With rev-vdW-DF2, we obtain for Pb8S2Se5Te [Pm] an average Pb-site bond length (first coordination sphere) of 3.041 Å.
Calculations on ordered Sc0.75Al0.25N [#65] (uniaxially strained by -1% along [001]) with DFT (PBE) yield a calculated band gap of 0.31 eV.
With DFT-LDA, we obtain for W6C5 [#12] (uniaxially strained by +1% along [100]) an atomic volume of 10.7 A^3/atom.
Calculations on CsGeI2Br [#25] with RPBE (remark: doubtful: it includes the strain energy of another functional's geometry) yield a relative energy vs. Pmmm ordering of 9.191 meV atom⁻¹.
Calculations on GeInSbTe4 [#119] (cell parameters taken from GeBiSbTe4) with DFT-LDA yield a calculated band gap of 0.00 eV.
Calculations on Ti3Se4 [#12] with DFT (PBEsol) yield an atomic volume of 18.7 A^3/atom.
Calculations on Li2Mg2CS [#99] with DFT (PBE) yield a calculated direct band gap of 1.330 eV.
Calculations on EuPbTi2O6 [I-42m] with MACE-MPA-0 (machine-learned potential) yield an atomic volume of 12.4 A^3/atom.
Calculations on Zn2CdO3 [#36] (+1% (001) biaxial strain) with HSE06@PBE yield a calculated direct band gap of 1.833 eV.
With DFT-LDA, we obtain for TiTaCo6 [P4/mmm] (remark: without LO-TO splitting) a highest-frequency Γ mode without LO–TO splitting of 293 cm⁻¹.
With revPBE+D3(BJ), we obtain for Cu2ZnSnS4 [#82] (uniaxially strained by +4.5% along [100]) an atomic volume of 19.9 A^3/atom. When unstrained Cu2ZnSnS4 (I-4) is measured, the volume is 20.02 Å³/atom (293 K, diffraction).
With DFT (PBE), we obtain for Cu3SbSe4 [#160] (3 GPa) a change in cell volume of -4.649 %.
Calculations on a two-dimensional (2D) nanosheet of PtS2 with DFT (PBEsol) yield a calculated band gap of 1.80 eV.
With MACE-MPA-0 (machine-learned potential), we obtain for Fe7Co [P2/m] (-3% uniaxial strain along [010], other dimensions held) a strain energy per atom of 12.45 meV atom⁻¹ and an applied uniaxial stress (σ > 0 for tension) of -11.34 GPa.
Calculations on Fe3Co4PtNi4 [Pmm2] with r2SCAN meta-GGA yield a density of electronic states g(E) within roughly 0.4 eV on either side of the Fermi level of 0.627 states/eV per atom, an electron spin polarization in an energy window around EF of -55.17 % and a largest on-site spin moment of 3.073 μ_B.
With MACE-MPA-0 (machine-learned potential), we obtain for SnSi3O8 [Immm] (+3% biaxial strain in the (010) plane, other dimensions held) a strain energy per atom of 31.53 meV atom⁻¹ and a half-trace of the in-plane stress tensor (compression negative) of 16.95 GPa.
With HSE06@PBE, we obtain for WSeS [#8] (+1% (001) biaxial strain) a calculated direct band gap of 1.508 eV. Experiment gives WSeS (alloy, P63/mmc) an optical gap of 1.77 eV (1 layer, micro-photoluminescence peak).
With MS2, we obtain for a two-dimensional (2D) nanosheet of CoTe2 (in-plane strain: +1%, biaxial) a density of electronic states g(E) within roughly 0.2 eV on either side of the Fermi level of 0.626 states/eV per atom.
With RPBE+D3, we obtain for Li2AuAgSn2 [#187] (+1% (0001) biaxial strain) a density of electronic states g(E) within roughly 0.2 eV on either side of the Fermi level of 0.290 states/eV per atom, a strain energy per atom of 1.970 meV atom⁻¹ and a half-trace of the in-plane stress tensor (compression negative) of 1.446 GPa.
With DFT (PBEsol), we obtain for Sc3GaAl2N6 [#8] a heat of formation of -1.41 eV/atom.
Calculations on Ti5SnC6 [#12] with r2SCAN meta-GGA yield an atomic volume of 10.7 A^3/atom.
Calculations on isoferroplatinum (FePt3) with DFT (PBEsol) (remark: not the ground state) yield a mean Fermi speed of 3.146 10⁵ m/s, an electron spin polarization in an energy window around EF of -38.38 %, a largest on-site spin moment of 3.197 μ_B, a ħω_p (directional average) of 5.860 eV and a ρ0λ averaged over transport directions of 7.492 10⁻¹⁶ Ω m². Measurements on it find an ordered moment of 3.3 μB (Cu3Au type, for Fe, 0 K, saturation moment).
With SevenNet-l3i5 (machine-learned potential), we obtain for Al3Ga2N3Sb2 [R3m] (remark: without LO-TO splitting) a highest-frequency Γ mode without LO–TO splitting of 649 cm⁻¹.
With DFT-LDA, we obtain for SnCdTe2 [#166] (cell parameters taken from PbCdTe2) a density of electronic states g(E) within roughly 0.2 eV on either side of the Fermi level of 0.285 states/eV per atom and a mean Fermi speed of 6.534 10⁵ m/s.
Calculations on Mg2C2O3Se3 [#5] with RPBE (remark: doubtful) yield an electron effective mass m* of 2.57 m_0.
Calculations on Cs2O [#166] with DFT (PBE) yield an electron effective mass m* of 0.38 m_0.
With DFT (PBEsol), we obtain for RuIr [P4/mmm] (+1.5% biaxial strain in the (001) plane) a density of electronic states g(E) within roughly 0.2 eV on either side of the Fermi level of 0.931 states/eV per atom, a mean Fermi speed of 6.759 10⁵ m/s, a strain energy per atom of 12.00 meV atom⁻¹ and a half-trace of the in-plane stress tensor (compression negative) of 9.343 GPa.
With MACE-MPA-0+D3(BJ) (machine-learned potential), we obtain for ordered Hg0.5Zn0.5S [#186] a G_VRH of 21.15 GPa, a Young's modulus (Voigt–Reuss–Hill average) of 57.41 GPa, an elastic stiffness constant C11 of 92.00 GPa, an elastic stiffness constant C12 of 54.57 GPa, an elastic stiffness constant C13 of 47.25 GPa and an elastic stiffness constant C33 of 122.4 GPa.
Calculations on GeSi4C7 [#174] with PBE+D3(BJ) (remark: without LO-TO splitting) yield a highest-frequency Γ mode without LO–TO splitting of 1148 cm⁻¹.
Calculations on Pt6Ge2Si [#174] (-0.8% (11-20) biaxial strain) with r2SCAN meta-GGA yield an atomic volume of 15.2 A^3/atom.
Calculations on Ti2SiGe [Pmmm] (-0.5% biaxial strain in the (001) plane) with DFT-LDA yield a density of electronic states g(E) within roughly 0.2 eV on either side of the Fermi level of 0.584 states/eV per atom, a strain energy per atom of 0.501 meV atom⁻¹ and a half-trace of the in-plane stress tensor (compression negative) of -1.010 GPa.
With rev-vdW-DF2, we obtain for 1T-PtSe2 (+1.5% (0001) biaxial strain, out-of-plane dimension fixed) a density of electronic states g(E) within roughly 0.2 eV on either side of the Fermi level of 0.248 states/eV per atom, a mean Fermi speed of 4.282 10⁵ m/s, a strain energy per atom of 6.469 meV atom⁻¹ and a half-trace of the in-plane stress tensor (compression negative) of 3.305 GPa.